DFT results

Compound & Space group & System & Functional & Volume [Å³/atom] & observed \\
\hline
CaIrB & P213 & - & DFT (r2SCAN) & 16.5 & - \\
PtPd$_{3}$Ca$_{2}$As$_{3}$ & Imm2, orthorhombic & - & DFT (r2SCAN) & 19.7 & - \\
olivine-type LuNaSiO$_{4}$ & - & - & DFT (r2SCAN) & 12.6 & - \\
Nb2BTe2 & P-3m1 & - & optB88-vdW & 20.8 & - \\
NaTlS2 & I41/amd & - & DFT (r2SCAN) & 22.7 & - \\
Zn$_{2}$Na$_{2}$AsP & P-6m2, hexagonal & - & hybrid DFT (HSE06) & 21.2 & - \\
zinc-blende beryllium polonide & - & - & DFT (r2SCAN) & 25.3 & - \\
SmRhO3 & Pnma & - & DFT (r2SCAN) & 11.9 & volume = 11.81 Å³/atom (294 K, diffraction) \\
LiNbCo2 & Fm-3m & no spin & DFT (r2SCAN) & 12.2 & - \\
sodium nickel trifluoride & Pm-3m, cubic & - & r²SCAN+U & 12.2 & NaNiF3 (Pnma): volume = 11.42 Å³/atom (293 K, diffraction) \\
TaPbSe$_{2}$ & P-6m2, hexagonal & - & DFT (r2SCAN) & 23.4 & volume = 23.96 Å³/atom (diffraction) \\
BaGeTe2 & R-3m & - & DFT (r2SCAN) & 35.1 & - \\
ScZr3S6 & C2/m & - & DFT (r2SCAN) & 20.7 & - \\
Y2Al2I & P63/mmc & - & r²SCAN+rVV10 & 25.7 & - \\
Sr$_{2}$Fe$_{2}$F$_{10}$·H$_{2}$O & Cmce, orthorhombic & - & r²SCAN+U & 12.3 & volume = 12.35 Å³/atom (diffraction) \\
CdZnAs4 & F222 & - & r²SCAN+rVV10 & 22.9 & - \\
ilmenite-type LiAsO3 & R-3 & - & DFT (r2SCAN) & 9.5 & volume = 9.48 Å³/atom (diffraction) \\
R-diniobium pentoxide & C2/m, monoclinic & - & DFT (r2SCAN) & 14.0 & volume = 14.64 Å³/atom (diffraction) \\
Hg$_{3}$SO$_{4}$ & P2/c, monoclinic & - & r²SCAN+rVV10 & 18.4 & - \\
YRbO$_{2}$ & R-3m, rhombohedral & - & DFT (r2SCAN) & 17.1 & - \\
SnCl2F2 & Cmce & - & rev-vdW-DF2 & 23.0 & - \\
ScNbO3F2 & Pc & - & DFT (r2SCAN) & 13.1 & - \\
CuZn2GaS4 & P-42m & - & DFT (r2SCAN) & 19.1 & CuZn2GaS4 (I-42m): volume = 19.03 Å³/atom (299 K, diffraction) \\
diindium trisulfide & I4$_{1}$md, tetragonal & - & hybrid DFT (HSE06) & 31.2 & In2S3 (R-3c): volume = 21.83 Å³/atom (diffraction) \\